Cr2OSeBr2 (Pmmn, No. 59), under an applied pressure of 1 GPa by GW (G0W0 from r²SCAN) → calculated VBM–CBM gap 1.35 eV
ordered Ga0.5Al0.5Se (I4/mcm, No. 140) by HSE06 → calculated VBM–CBM gap 0.61 eV
Co2CuNi2Al5 (Amm2, No. 38) by MS1 → calculated VBM–CBM gap 0.00 eV
NbSiC2 (P3m1, No. 156) by PBEsol → calculated VBM–CBM gap 0.00 eV
PbSi6CGe6 (Cm), -1% biaxial strain in the (001) plane by r2SCAN → calculated VBM–CBM gap 0.00 eV
Pt5CuSi (P4/mmm) by HISS+SOC → calculated VBM–CBM gap 0.00 eV
Sr2PI (R-3m, No. 166), lattice fixed to that of Sr2AsI by HSE06 → calculated VBM–CBM gap 2.49 eV
SrWAs3 (C2/m) by HSE06 → calculated VBM–CBM gap 0.00 eV
Cd5ZnSSe5 (P3m1, No. 156) by GW (G0W0 from r²SCAN) → calculated VBM–CBM gap 1.59 eV
KCuH3 (P63/mmc, No. 194) by HSE06 (remark: doubtful: the run may have ended in a false, metastable or unconverged electronic or spin state) → calculated VBM–CBM gap 0.00 eV
Ba2CuAg3O4 (C2/m, No. 12), ε_biax = +1.2% in the (001) plane by PBEsol → calculated VBM–CBM gap 1.70 eV
AgZnGaS3 (Cm, No. 8), ε_biax = -1% in the (001) plane by HSE06 → calculated VBM–CBM gap 1.95 eV
NbSn2Se2S4 (C2/m, No. 12), ε_biax = +1.5% in the (001) plane by HSEsol → calculated VBM–CBM gap 0.00 eV
hexagonal β-CuCNS, under uniaxial strain of -2.4% in the [1-100] direction, other dimensions fixed by GLLB-SC → calculated VBM–CBM gap 3.22 eV [measured: unstrained CuCNS (P63mc): band gap 3.6 eV]
HfTiMoPd (P4mm, No. 99), ε_biax = +2.4% in the (001) plane by HSE06 → calculated VBM–CBM gap 0.00 eV
LiAlSiGeO6 (P2, No. 3), ε_biax = -0.5% in the (010) plane by r2SCAN → calculated VBM–CBM gap 5.03 eV